Computed values

SevenNet-l3i5+D3(BJ) (machine-learned potential) predicts that the (10-10) surface plane of trigonal GaAl5N6 (P31m, trigonal) (9.4-Å-thick slab) has a specific surface energy of 2.7 J m⁻².

GGA-PBE gives tetragonal InBSb2 (P-4m2, tetragonal) a DOS within ~0.4 eV of E_F of 0.194 states/eV per atom.

DFT-LDA predicts that Ta substituting for Nb in AlB2-type NbB2 (P6/mmm) (under +1.2% of biaxial strain in the (0001) plane, 1 in 8) has a DOS within ~0.4 eV of E_F of 0.315 states/eV per atom.

As measured, Bi2Se3 (R-3m) has a volume of 28.38 Å³/atom (diffraction). SevenNet-l3i5+D3(BJ) (machine-learned potential) gives rhombohedral dibismuth triselenide an atomic volume of 28 A^3/atom.

GGA-PBEsol gives orthorhombic Sn4Cu (Ccce, orthorhombic) an atomic volume of 23 A^3/atom.

GGA-PBE predicts that the (11-20) surface plane of trigonal ordered Mg0.5Zn0.5O (P3m1, trigonal) (6.6-Å-thick slab) has a mean distance to the closest neighbouring atom of 1.926 Å, a z_max − z_min of the slab's atomic positions of 4.988 Å and a minimum interatomic distance of 1.887 Å.

rigid-ion Morse (force field) gives cubic SnTiBa2O6 (Fm-3m, cubic) an atomic volume of 13 A^3/atom.

SCAN gives a Re dopant on a W site (site 1 of 2) in orthorhombic CrMoW2C4 (Pmm2, orthorhombic) (25% Re doping) a DOS within ~0.4 eV of E_F of 0.190 states/eV per atom.

PET-OMat-S (machine-learned potential) predicts that the (001) surface plane of monoclinic Co6Ru (C2/m, monoclinic) (16.4-Å-thick slab) has a specific surface energy of 2.7 J m⁻².

As measured, InAs (F-43m) has an ionisation energy of 5.31 eV (photothreshold). GGA-PBEsol gives the (10-10) surface plane of wurtzite indium monoarsenide (14.9-Å-thick slab) an ionization potential (IP) of 4.9 eV.

GGA-PBEsol gives the (100) surface of SnSiO4 (I-4) (10.5 Å film) an ionization potential (IP) of 8.0 eV.

PBEsol0 gives rhombohedral ordered Ge0.1Si0.9 (R3m, rhombohedral) a theoretical maximum gap around the Fermi energy of 1.699 eV and a theoretical HOMO-LUMO energy gap ΔE_HL of 1.699 eV.

vdW-DF2 gives a 2D slab of rhombohedral GeSb2Te4 (GST-124) (R3m, rhombohedral) (thickness 1 layer) (remark: doubtful: it includes the strain energy of another functional's geometry) a formation enthalpy of 0.0 eV per atom.

In the lab, CrO2 (P42/mnm) shows a saturation moment per atom of 0.67 μB (rutile, magnetization). WC predicts that rutile chromium(IV) oxide has a net magnetization of 0.7 Bohr magnetons per atom.

r²SCAN+D3(BJ)-ATM predicts that monoclinic AlIn2N3 (Cm, monoclinic) has an atomic volume of 14 A^3/atom.

GGA-PBE gives the (101) surface plane of tetragonal ordered Sr0.5Ba0.5H2 (P4/mmm, tetragonal) (7.1-Å-thick slab) a specific surface energy of 0.2 J m⁻².

RPBE gives a neutral In vacancy in tetragonal SnInAg6 (P4/mmm, tetragonal) (32-atom supercell) (remark: doubtful) a DOS within ~0.4 eV of E_F of 0.293 states/eV per atom.

GGA-PBE predicts that a Cd dopant on an Al site (site 2 of 5) in trigonal Al5GaN5P (P3m1, trigonal) (site fraction 1/15) has a DOS within ~0.4 eV of E_F of 0.029 states/eV per atom.

GGA-PBEsol predicts that a neutral In self-interstitial in hexagonal InCsO2 (P63/mmc, hexagonal) (32-atom supercell) has a theoretical maximum gap around the Fermi energy of 0.739 eV and a theoretical HOMO-LUMO energy gap ΔE_HL of 0.000 eV.

PBE+D3(BJ) predicts that Al substituting for In in InGaNAs (I212121) (1 in 8) (remark: doubtful: the cell isn't fully relaxed) has a substitution energy of -1.2 eV.

PBE+D3(BJ) predicts that a 2D slab of 3R-indium(II) selenide (3-layer stack) has a harmonic average of the effective mass of holes over crystal directions of 1.494 m₀.

HSE06@PBE gives a (10-10)-oriented film of GaAs (gallium monoarsenide) (~10 Å thick) a theoretical E_g^dir of 1.772 eV.

GGA-PBE gives orthorhombic Sc2LaS3 (Immm, orthorhombic) an atomic volume of 20 A^3/atom.

MACE-MPA-0 (machine-learned potential) gives a neutral Mo vacancy in HfMoC (Pnma) (24-atom cell, from the pure elements) an E_form of 3.1 eV.

In the lab, unstrained MoSe2 (2H, P63/mmc) shows a band gap of 1.1 eV (indirect, bulk). HSE06@PBE predicts that 2H-molybdenum(IV) selenide (P63/mmc, hexagonal) (+3.6% biaxial strain in the (0001) plane) has a theoretical maximum gap around the Fermi energy of 1.134 eV and a theoretical HOMO-LUMO energy gap ΔE_HL of 1.134 eV.

LAK gives an In dopant on a Mg site in C15b Ni4MgCa (site fraction 1/4) a DOS within ~0.4 eV of E_F of 0.853 states/eV per atom.

GGA-PBEsol predicts that a Se dopant on a Sb site in cubic antiperovskite Ca3NSb (site fraction 1/7) has a substitution energy of -0.2 eV.

Experiment gives the (110) surface of ZnSe (F-43m) an ionisation energy of 6.82 eV ((110) face). PBE+D3 predicts that the (110) surface plane of sphalerite zinc monoselenide (8.0-Å-thick slab) has an ionization potential (IP) of 5.9 eV.

HSE predicts that a neutral Ge vacancy in a sheet of GeS2 (36-atom cell) (remark: doubtful) has a theoretical maximum gap around the Fermi energy of 1.719 eV.

GGA-PBE predicts that Al substituting for Si (6-fold site) in γ-Si3N4 (Fd-3m) (1 in 12) has a unit-cell edge length a of 7.839 Å, a doped-site bond distance d_avg, averaged over the 6 nearest neighbours of 1.969 Å and a relative change in mean atomic volume of 1.109 %.

rev-vdW-DF2 gives a 2D slab of monoclinic ordered SnSe0.5Te0.5 (P21/m, monoclinic) (thickness 1 layer) an energy of cleavage of 0.4 J m⁻².

PET-OMAD-S (machine-learned potential) predicts that the (010) surface of Nb2As3P (Cm) (5.0 Å film) has a specific surface energy of 1.7 J m⁻².